DFT results

formula  space group  theory  volume [Å³ per atom]  lab value
Ni3CuLa8O16  C2/m  r²SCAN+U  13.7  -
Mo5OsLa4O24  P1  r²SCANh  15.0  -
PbZr2  P63/mmc  r2SCAN meta-GGA  22.9  -
WTa4C4  Pnma  r2SCAN meta-GGA  11.8  -
Sn2Ir  Fm-3m  SCAN  21.0  volume 21.22 Å³/atom (diffraction)
Ni2Ir3B3  Imm2  r2SCAN meta-GGA  10.3  -
Al2TeO6  Pnma  r2SCAN meta-GGA  9.8  -
Ca3UO10C2  P21/c  HSE06 hybrid DFT  12.3  -
BeIn7V7O32S  P1  r²SCANh  13.0  -
LaBaSe2  R-3m  r2SCAN meta-GGA  31.9  -
Be3Ga4Si3B2N12  Pc  HSE06 hybrid DFT  8.7  -
Cu(NO3)2  P21/c  r²SCAN+U+rVV10  11.2  Cu(NO3)2 (Pmn21): volume 12.92 Å³/atom (diffraction)
MgLa3N  Pm-3m  r²SCAN+rVV10  27.5  -
ErY2CuO6  P-1  r2SCAN meta-GGA  12.8  -
TiBe2N2  P-3m1  r2SCAN meta-GGA  7.6  -
cesium zirconate  Cmcm  HSE06 hybrid DFT  21.9  -
Ga3InO3N2  P63/mmc  HSE06 hybrid DFT  11.5  -
TaReIrAl  F-43m  r2SCAN meta-GGA  15.0  -
beta-indium monoselenide  P63/mmc  rev-vdW-DF2  29.6  -
CdCl2-type nickel iodide  -  r2SCAN meta-GGA  31.1  -
Cd15PdTe15  Pmn21  r2SCAN meta-GGA  34.4  -
ScBeZnMgLiSe5  Pm  r2SCAN meta-GGA  21.2  -
Ag4Zn2Br3Cl5  P-43m  r2SCAN meta-GGA  24.3  -
Pb2LuTaO6  R3  r²SCAN+rVV10  14.1  -
BeGaSiN3  P21  HSE06 hybrid DFT  9.2  -
gamma-indium(III) selenide  P61  HSE06+D3  27.6  volume 28.22 Å³/atom (diffraction)
TaOI2  C2/m  r²SCAN+rVV10  26.9  volume 26.61 Å³/atom (293 K, diffraction)
Ru2Tm3La2  C2/c  r2SCAN meta-GGA  26.4  -
InW2Nb11Se2  P4/mmm  r2SCAN meta-GGA  18.9  -
InLi6N3  Pnma  r2SCAN meta-GGA  9.7  -
CsCuSnO3  C2/c  r²SCAN+rVV10  19.9  -
Mo3TaIr2N3  P63mc  r2SCAN meta-GGA  11.8  -